AM05 gives Te_{I} in IO2SbTh2 in No. 99 (substitution level 1/4) (remark: doubtful: it includes the strain energy of another functional's geometry) a substitution energy E_sub of -0.06 eV.
PBE+D3 gives Cd2MgO5Zn2 in No. 8 (remark: doubtful: it includes the strain energy of another functional's geometry) a heat of formation of -1.48 eV atom⁻¹.
DFT-PBE gives the (110) surface plane of vacancy-ordered double perovskite caesium hafnium chloride (10.9 Å thick) a calculated energy band gap of 4.10 eV. Measurements on bulk Cs2HfCl6 (Fm-3m) find an optical gap of 5.6 eV (powder, photoluminescence excitation maximum of the intrinsic 375 nm emission).
PBE+D3(BJ) predicts that Cr substituting for Mo (site 1 of 3) in WMo3S4Se4 in P3m1 (1 in 9) (remark: doubtful) has a substitution energy E_sub of 0.61 eV.
DFT (r2SCAN) predicts that dicesium tin hexaiodide (Cs2SnI6) in No. 225 has a calculated maximum bandgap in the neighbourhood of the Fermi energy of 2.319 eV and a calculated electronic gap between occupied and empty levels of 0.457 eV.
DFT-PBE gives the (010) surface plane of LiSbSe2 in No. 11 (8.6 Å thick) a surface energy per unit area of 0.13 J m⁻².
DFT-PBE gives the (100) surface plane of vanadium(IV) oxide(R) (4.5 Å thick) (remark: doubtful: it includes the strain energy of another functional's geometry) a surface energy per unit area of 0.67 J m⁻².
mBJ predicts that V_{Si} (q = 0) (next to 3 Ge and 1 Si) in Ge5Si2 in No. 2 (supercell of 28 atoms) has a calculated electronic gap between occupied and empty levels of 0.000 eV.